First-principles data

According to PBEsol, AgIO$_3$ [#29] has a mean atomic volume of 15.0 A^3/atom. Experimentally, it has a volume of 15.94 Å³/atom (diffraction).
According to r²SCAN, NaYbS$_2$ [#166] (remark: in a magnetic state that probably isn't this functional's lowest, since another run in it finds one of lower formation energy) has a mean atomic volume of 22.4 A^3/atom. When it is measured, the volume is 21.68 Å³/atom (293 K, diffraction).
According to RPBE, K$_2$Mn(SO$_4$)$_2$·2H$_2$O [#2] (remark: it relaxed far from the starting structure) has an a of 6.994 Å, a lattice parameter b of 7.649 Å, a unit cell dimension c of 11.421 Å, an interaxial angle alpha of 78.43 °, a β of 68.00 ° and an interaxial angle gamma of 78.93 °.
According to r2SCAN0, CuSe$_3$Br [#53] has an isotropic shear modulus of 11.9 GPa, an aggregate Young's modulus of 30.1 GPa, a Poisson coefficient ν in the isotropic approximation of 0.261, an elastic modulus C$_{11}$ of 70.7 GPa, an elastic modulus C$_{12}$ of 12.4 GPa and an elastic modulus C$_{13}$ of 19.1 GPa.
According to revPBE, Sb2O5 [C2/c] has an a of 12.962 Å, a lattice parameter b of 4.954 Å, a unit cell dimension c of 5.554 Å and a β of 103.49 °. When it is measured, a = 12.65, b = 4.78, c = 5.42 Å (powder, X-ray diffraction, on the paper's own axes).
According to QSGW, ilmenite NaBiO$_3$ (on the r2SCAN structure) has a theoretical bandgap of 4.23 eV. When NaBiO3 (R-3) is measured, the band gap is 2.6 eV.
At the revTPSS level, YCrO4 [I41/amd] shows an isotropic shear modulus of 42.4 GPa, an aggregate Young's modulus of 115 GPa, a Poisson coefficient ν in the isotropic approximation of 0.352, an elastic modulus C$_{11}$ of 214 GPa, an elastic modulus C$_{12}$ of 57.6 GPa and an elastic modulus C$_{13}$ of 84.8 GPa.
At the RPBE level, chalcopyrite ZnSnSb$_2$ shows an a of 6.464 Å and a unit cell dimension c of 12.984 Å. Measurements on ZnSnSb2 (I-42d) find a = 6.28, c = 12.56 Å (chalcopyrite).
According to PBE0, CoBr2 [P-3m1] has a mean atomic volume of 28.6 A^3/atom.
According to r²SCAN, Fe$_3$Al$_2$Si$_3$O$_{12}$ [#230] has a mean atomic volume of 9.6 A^3/atom. Experimentally, it has a volume of 9.57 Å³/atom (293 K, diffraction).
At the AM05 level, B11 TiAg [P4/nmm] shows an enthalpy of formation of -0.07 eV/atom. Experimentally, TiAg (P4/nmm) has a formation enthalpy of -3.199 kJ/mol, or -0.01658 eV/atom (powder, direct synthesis calorimetry).
According to G0W0 from r2SCAN, plus r2SCAN's shift by spin-orbit coupling, defect chalcopyrite ZnGa$_2$Se$_4$ (on the r2SCAN structure) has a theoretical bandgap of 2.77 eV. When it is measured, the band gap is 2.2 eV (defect chalcopyrite, 298 K, approximate).
According to optB86b-vdW, RhAs3 [Im-3] has an enthalpy of formation of -0.41 eV/atom.
At the r2SCAN+D4 level, BaMgF$_4$ [#36] shows an elastic modulus C$_{33}$ of 103 GPa, an elastic modulus C$_{44}$ of 25.3 GPa and an elastic modulus C$_{66}$ of 33.5 GPa.
According to BEEF-vdW, Reuss's bound, as under hydrostatic pressure, Ba$_2$YCu$_4$O$_8$ [#65] has a B$_0$ of 88 GPa. As measured, it has a bulk modulus of 118 GPa (powder, neutron diffraction).
According to optB88-vdW, α-CsCl has an elastic modulus C$_{33}$ of 39.1 GPa, an elastic modulus C$_{44}$ of 10.6 GPa and an elastic modulus C$_{66}$ of 10.6 GPa. Experimentally, CsCl (Pm-3m) has a C44 of 8.04 GPa (CsCl type, single crystal, 298 K).